Computed values

With MACE-MPA-0 (machine-learned potential), we obtain for PbSi6C (P-42m) (remark: doubtful: it relaxed to a cell whose proportions differ from the given one's by over 8%) a K0 of 77 GPa.

Calculations on PdNi3Ge2 (P4mm) with GGA-PBEsol yield a K0 of 185 GPa.

Calculations on tetragonal Sc₄Zr₂In₂ON (#139) with HSE yield a K0 of 120 GPa.

With GGA-PBEsol, we obtain for tetragonal TlGaS₂ (#140) a K0 of 31 GPa.

Calculations on hexagonal NaAlSbH (#186) with PET-OMat-S (machine-learned potential) yield a K0 of 26 GPa.

With SevenNet-l3i5 (machine-learned potential), we obtain for monoclinic CdGaBiTe₂Se₂ (#5) a K0 of 25 GPa.

With GGA-PBEsol, we obtain for Ti2PtNiGe2 (P-4m2) a K0 of 163 GPa.

With GGA-PBEsol, we obtain for PtGeSi (P-62m) a K0 of 119 GPa.

Calculations on rhombohedral Si₅GeP₈ (#166) with MACE-MPA-0 (machine-learned potential) yield a K0 of 108 GPa.

With PET-OMAD-S (machine-learned potential), we obtain for trigonal BaSi2 (P-3m1) (at 2 GPa) a K0 of 61 GPa. In experiments on BaSi2 (Pnma) at ambient pressure, the bulk modulus is 27.9 GPa.

Calculations on Mg2Hg4Te3Se3 (P1) with GGA-PBEsol yield a K0 of 44 GPa.

With GGA-PBEsol, we obtain for Cs3RbCa4As2Sb2 (I4mm) a K0 of 20 GPa.

Calculations on AlHfZn (I4mm) with GGA-PBEsol yield a K0 of 110 GPa.

With GGA-PBEsol, we obtain for AgMn2GaSe4 (I-42m) (remark: not the ground state) a K0 of 59 GPa.

With PET-OMat-S (machine-learned potential), we obtain for cubic MnNi₃S₄ (#215) a K0 of 49 GPa.

Calculations on monoclinic CdHg₃Se₃Te (#8) with Stillinger-Weber (force field) yield a K0 of 49 GPa.

With PET-OMat-S (machine-learned potential), we obtain for V9TiRe2 (Cmmm) a K0 of 193 GPa.

With SevenNet-l3i5 (machine-learned potential), we obtain for MoPt2Ni (P4/mmm) a K0 of 202 GPa.

With GGA-PBEsol, we obtain for tetragonal Ru₃CuSi₂ (#123) a K0 of 251 GPa.

With GFN1-xTB (tight binding), we obtain for trigonal Al₄PAs₃ (#156) a K0 of 68 GPa.

Calculations on orthorhombic Ti₃MoC₂N₂ (#65) with MACE-MPA-0 (machine-learned potential) yield a K0 of 309 GPa.

With r²SCAN, we obtain for monoclinic B₄AsP₃ (#8) a K0 of 163 GPa.

Calculations on rhombohedral CaSrBiAsO₆ (#146) with GGA-PBEsol yield a K0 of 133 GPa.

With PET-MAD-S 1.6 (machine-learned potential), we obtain for tetragonal Ba₂CaScSb₂ (#115) a K0 of 36 GPa.